First-principles data

| formula | space group | case | method | remark | result | observed |
|---|---|---|---|---|---|---|
| hexagonal Os | P6₃/mmc | neutral interstitial nitrogen (Nᵢ), (0001) biaxial strain ε = +1.5%, 36-atom cell, relative to the pure elements | r2SCAN meta-GGA | doubtful: it includes the strain energy of another functional's geometry | formation enthalpy 3.33 eV | - |
| monoclinic Al₃PAsSb | Cm | (010) slab, 8.2-Å-thick slab | r2SCAN meta-GGA | - | IP 5.58 eV | - |
| orthorhombic Zr₃Ti₃NiAl₂ | Amm2 | - | SevenNet-0 (machine-learned potential) | - | V/N 18.4 A^3/atom | - |
| ScBiSSeTe | - | neutral Se-on-S antisite (next to 2 Bi and 4 Sc) in a sheet, 20-atom cell | GGA-PBE | doubtful | IP 5.47 eV | - |
| monoclinic Ga₂Al₂NAs₂P | Pm | - | GGA-PBE | - | mass per unit volume 4.112 g/cm3; ⟨d_NN⟩ 2.201 angstrom; a 6.575 angstrom; b-axis length 3.831 angstrom; c-axis length 6.599 angstrom; angle between the a and c axes of the conventional cell 109.4 deg | - |
| hcp Cu | P6₃/mmc | (0001) slab, 6.4-Å-thick slab | PBE+D3(BJ) | - | surface formation energy 2.13 J m-2 | Cu (Fm-3m): mean surface energy = 1.72 J/m² (at melting point) |
| GaAlO₃ | - | mercury at the gallium position (Hg_Ga) in a sheet, 1 of 7 replaced | GGA-PBEsol | doubtful | work function 8.26 eV | - |
| orthorhombic GeS | - | - | DFT-LDA | - | V/N 19.1 A^3/atom | volume = 20.48 Å³/atom (diffraction) |
| GeIBr | - | 2D sheet | DFT-LDA | doubtful: it includes the strain energy of another functional's geometry | E_mix (reference: GeI₂ and GeBr₂ sheets of the same type) 4.507 meV per atom | - |
| 2H-SnS₂ | P-3m1 | 2D sheet, 1 ML | rev-vdW-DF2 | - | IP 6.92 eV | SnS2 (P-3m1): ionisation energy = 6.54 eV |
| monoclinic Cd₃Zn₂Se₄Te | Cm | (010) slab, 4.3-Å-thick slab | PBE+D3 | - | electron affinity (EA) 3.31 eV | - |
| tetragonal Li₂ClF | P4/mmm | (110) slab, 11.8-Å-thick slab | r2SCAN+D3(BJ) | doubtful: the cells may differ in a second way, such as a distortion that only some of them made, so their differences needn't come from the stated change | calculated band-gap energy 7.20 eV | - |
| Pt2NiCuAl4 | C2 | Pb substituting for Pt (next to 8 Al, 2 Cu, 1 Ni and 3 Pt), 1 in 8 | GGA-PBE | - | a 5.760 angstrom; b-axis length 12.28 angstrom; c-axis length 3.254 angstrom; average distance from the impurity site to the 14 nearest atoms 2.972 angstrom; per-atom volume change ΔV/V_0 4.498 % | - |
| orthorhombic SiGe | Pmm2 | (010) slab, H-capped slab of thickness 13.9 Å | rVV10 | - | calculated band-gap energy 0.95 eV | Si0.5Ge0.5 (alloy, amorphous): optical gap = 1.43 eV (film, hydrogenated a-Si,Ge:H, about 50 at.% Ge, magnetron sputtered, Tauc plot) |
| TiMoN2 | P-6m2 | - | GGA-PBEsol | - | density of electronic states g(E) within roughly 0.4 eV on either side of the Fermi level 0.459 states/eV per atom | - |
| anatase-type ZrO₂ | I4₁/amd | - | GGA-PBE | - | calculated band-gap energy 3.91 eV | ZrO2 (phase not stated): band gap = 5.8 eV |
| tetragonal WSi₂ | I4/mmm | at a (001) biaxial strain of -0.5% | RPBE | - | density of electronic states g(E) within roughly 0.4 eV on either side of the Fermi level 0.152 states/eV per atom | - |
| CrTaO4 | I41md | (110) surface, 9.3 Å film | r2SCAN meta-GGA | - | calculated band-gap energy 1.78 eV | bulk CrTaO4 (alloy, P42/mnm): band gap = 2.82 eV (UV-vis diffuse reflectance) |
| monoclinic Ge₂SSe | P2₁/m | 2D sheet, 1 ML | DFT-LDA | - | effective mass of electrons 0.27 m_0 | - |
| tetragonal Nb₂WCrN₂ | P4mm | (110) slab, 4.3-Å-thick slab | r2SCAN meta-GGA | doubtful | surface formation energy 2.36 J m-2 | - |
| SnGe2O6 | C2 | - | DFT-LDA | - | compression modulus 37 GPa | - |
| tetragonal SnSiC₂ | I-42d | lead at the tin position (Pb_Sn), 1 of 8 replaced | AM05 | - | calculated largest gap near E_F 1.246 eV; calculated E_LUMO − E_HOMO 1.246 eV | - |
| monoclinic GeSi₂N₄ | Pm | neutral nitrogen monovacancy (V_N) (site 8 of 8), pure-element reservoirs, 28-atom supercell | MACE-MPA-0 (machine-learned potential) | - | formation enthalpy 4.73 eV | - |
| orthorhombic NbPt₂ | Immm | - | MACE-MPA-0 (machine-learned potential) | - | ΔH_f -0.71 eV per atom | - |